First-principles data

We ran DFT-LDA on Ba2WO5 [Pnma] (uniaxial [100] strain of +3.6%, laterally clamped) and found that its computed band-gap energy is 2.80 eV. When unstrained Ba2WO5 (Pnma) is measured, the band gap is 3.9 eV (powder, UV-vis diffuse reflectance).